{"formula": "Ga2Al2TeSSe4", "sg": "Pm, no. 6", "xc": "r2SCAN+D3(BJ)", "calculated density [g/cm^3]": 4.768, "average nearest-neighbor distance [angstrom]": 2.422, "lattice parameter along the a axis [angstrom]": 6.518, "b-axis length [angstrom]": 3.779, "c-axis lattice parameter [angstrom]": 9.715, "lattice angle β of the conventional cell [degrees]": 103.2}
{"formula": "Al3CoMn2", "sg": "P4/mmm, no. 123", "xc": "MACE-MPA-0 (machine-learned potential)", "single-crystal elastic constant C44 [GPa]": 129.6, "ν (Hill average)": 0.248, "polycrystalline P-wave velocity [km/s]": 6.777, "speed of sound (shear waves, polycrystal) [km/s]": 3.922, "Debye temperature (elastic) [K]": 555.7}
{"formula": "Ga3AlCO4", "sg": "Cc, no. 9", "xc": "DFT-LDA", "volume per atom [Å³ per atom]": 13.1}
{"formula": "TiSi3C4", "sg": "P3m1, no. 156", "case": "pressurized to 5 GPa", "xc": "GGA-PBEsol", "remark": "without LO-TO splitting", "highest-frequency Γ mode without LO–TO splitting [cm⁻¹]": 877}
{"formula": "PbCdSn2TeSe3", "sg": "Pmmm", "xc": "r²SCAN", "average distance from Te to its 6 nearest neighbors [angstrom]": 3.069}
{"formula": "CdSiO3", "sg": "R-3, no. 148", "xc": "GGA-PBEsol", "lowest ω_opt(Γ) (< 0 if imaginary) [cm⁻¹]": 119.1, "isotropic average of the lattice thermal conductivity tensor at 300 K [W m⁻¹ K⁻¹]": 9.357, "300 K lattice thermal conductivity (LTC) transverse to the c axis [W m⁻¹ K⁻¹]": 10.21, "lattice thermal conductivity in the c direction at 300 K [W m⁻¹ K⁻¹]": 7.659, "mean phonon thermal conductivity κ_ph at 300 K, excluding phonon-isotope scattering [W m⁻¹ K⁻¹]": 9.501}
{"formula": "AlNi2Mg", "sg": "P4/mmm, no. 123", "xc": "HSE", "volume per atom [Å³ per atom]": 12.7}
{"formula": "RhZr2Mg", "sg": "P4mm, no. 99", "case": "pressurized to 6 GPa", "xc": "revTPSS", "volume per atom [Å³ per atom]": 18.3}
{"formula": "GaCdSbS", "sg": "R3m, no. 160", "case": "(11-20) biaxial strain, ε = -2.4%", "xc": "DFT-LDA", "strain-induced change in total energy [meV/atom]": 11.38, "mean in-plane normal stress in the tension-positive convention [GPa]": -2.841}
{"formula": "TaLaO4", "sg": "I41/a, no. 88", "xc": "GGA-PBEsol", "static dielectric constant κ": 17.4, "observed": "TaLaO4 (monoclinic P21/c): static permittivity 21.2 (ceramic, 300 K, infrared reflectivity fit)"}
{"formula": "orthorhombic PbCsBr3", "sg": "Pnma, no. 62", "case": "+1.6% strain applied along the [001] axis", "xc": "r²SCAN", "lowest ω_opt(Γ) (< 0 if imaginary) [cm⁻¹]": 18.51, "average ε_∞": 3.612, "directionally averaged long-wavelength refractive index": 1.901}
{"formula": "α-MoO3", "sg": "Pnma, no. 62", "case": "same cell size and shape as TeO3", "xc": "GGA-PBEsol", "average nearest-neighbor distance [angstrom]": 1.889, "average distance from the Mo site to its 6 nearest neighbors [angstrom]": 1.890}